Simulation summary

| Formula | Space group | System | measured | Method | Result |
|---|---|---|---|---|---|
| monoclinic palladium selenite | P2<sub>1</sub>/m, #11 | - | PdSeO3 (P21/m): optical gap 2.71 eV (nanostructure, 2 layers, UV-vis absorption) | HSE06 | theoretical band gap E<sub>g</sub> 2.84 eV |
| orthorhombic Y<sub>2</sub>IClO<sub>6</sub> | P2<sub>1</sub>2<sub>1</sub>2, #18 | element: I | - | a learned potential, harmonic, on a structure that the potential relaxed and DFT didn't | lowest Γ-point optical phonon frequency from a machine-learned potential (negative if imaginary) 38 cm-1; highest Γ-point phonon frequency without LO-TO splitting (machine-learning potential) 801 cm-1; lowest phonon frequency at cell-doubling wavevectors from a machine-learning potential (negative if imaginary) 25 cm-1; imaginary soft-mode frequency from an ML potential (most negative value, 0 if none) 0 cm-1; highest phonon wavenumber calculated with a machine-learning force field 842 cm-1; mean phonon frequency ⟨ω⟩ (MLIP) 363 cm-1 |